DFT results

GAM run on Mg1 O1 (P6_3/m) finished: ΔEf = -2.18 eV per atom [experiment: Mg1 O1 (Fm-3m): formation enthalpy = -601.7 kJ/mol (298 K, Kubaschewski thermochemical tables)]
optB88-vdW run on Ge5 S2 Se6 Te2 (P3m1) finished: mean density of states in a window of roughly ±0.4 eV centred on EF = 0.446 states/eV per atom
GW (G0W0 from r²SCAN) run on Al1 P1 (P4_2/mnm), +3% uniaxial strain along [001], other dimensions held finished: calculated direct gap Eg,dir = 2.536 eV [experiment: unstrained Al1 P1 (F-43m): smallest direct gap = 3.62 eV (experimental value from Madelung's handbook)]
r²SCAN run on B3 N6 Na1 Sr4 (Im-3m) finished: ΔEf = -1.30 eV per atom
r²SCAN run on Pb2 Se4 Sn1 Zn1 (Pm) finished: lowest zone-center optical phonon frequency (negative if imaginary) = 16.48 cm-1, direction-averaged optical dielectric constant = 8.309, mean long-wavelength refractive index = 2.882
LDA run on Ca2PtFeN (P4/mmm) finished: total magnetic moment per atom = 0.30 μ_B/atom
r²SCANh run on Hf2 S1 Se1 Sn2 (P4mm) finished: mean atomic volume = 20.8 Å3/atom
GGA-PBEsol run on Al1 Cu4 Zn1 Zr2 (P-3m1) finished: calculated Eg = 0.00 eV
vdW-DF3-opt2 run on A15 Nb3Au, +0.5% biaxial strain in the (110) plane finished: mean density of states in a window of roughly ±0.2 eV centred on EF = 1.428 states/eV per atom, energy difference ΔE with respect to the unstrained lattice = 0.687 meV/atom, direction-averaged in-plane stress σip (positive for tension) = 1.298 GPa
GAM run on Al2 Cu1 Pt1 (Fm-3m) finished: ΔEf = -0.55 eV per atom
SCAN+rVV10 run on S2 Se1 Te1 Zn4 (P4mm) (remark: doubtful: the cell isn't fully relaxed) finished: ΔEf = -0.48 eV per atom
HSE06 run on O1 Rb6 Te2 (P-3m1) finished: average electron effective mass = 0.29 m₀
HSE06 run on As4 Li6 Lu1 Y1 (C2/m), +1% biaxial strain in the (100) plane finished: mean atomic volume = 17.4 Å3/atom
HSE06+D3(BJ) run on At3 Sc1 (Cmcm) finished: calculated Eg = 1.93 eV
vdW-DF-cx run on N4 Nb1 Ti3 (Pm-3m) finished: calculated Eg = 0.00 eV
HSE06 run on TaFeRh2 (P4/mmm) (remark: doubtful) finished: Voigt–Reuss–Hill shear modulus = 109.1 GPa, Hill-averaged Young's modulus = 283.7 GPa, C11 = 325.7 GPa, C12 = 164.1 GPa, C13 = 195.7 GPa, C33 = 384.6 GPa